crystal; symmetry; system; functional; remark; V/N [Å^3/atom]; measured
alpha-B; R-3m; -; HSE06; -; 7.2; volume = 7.32 Å³/atom (diffraction)
monoclinic Co3Ir2Si5; C2/m, #12; -1.6% uniaxial strain along [100]; r2SCAN; -; 11.9; -
monoclinic Ti2HfTaC2N2; C2/m, #12; -; SevenNet-0 (machine-learned potential); -; 10.8; -
trigonal TeBiCl; P3m1, #156; -; MACE-MPA-0+D3(BJ) (machine-learned potential); -; 32.9; -
tetragonal HfZrZn2Ga4; I4/mmm, #139; +1% biaxial strain in the (110) plane; PET-OMat-S (machine-learned potential); -; 17.0; -
rhombohedral CdSn3Se2Te2; R3m, #160; -; r2SCAN; -; 28.8; -
4H-tin disulfide; P63mc, #186; at 2 GPa; r²SCAN+D3(BJ); -; 21.7; -
TaTi3P4; C2; at 4 GPa; PET-OMat-S (machine-learned potential); -; 15.2; -
monoclinic Cu9Zn2; C2/m, #12; -; r2SCAN; -; 11.8; -
tetragonal URh2Ge2; I4/mmm, #139; +0.8% uniaxial strain along [100]; PBEsol; -; 16.9; -
tetragonal TaMnNiRh; I-4m2, #119; -; HSE06; doubtful: it relaxed to a cell whose proportions differ from the given one's by over 8%; 14.2; -
monoclinic Sn4S2OSe3Te2; Pm, #6; +0.8% biaxial strain in the (001) plane; r²SCAN+rVV10; -; 25.7; -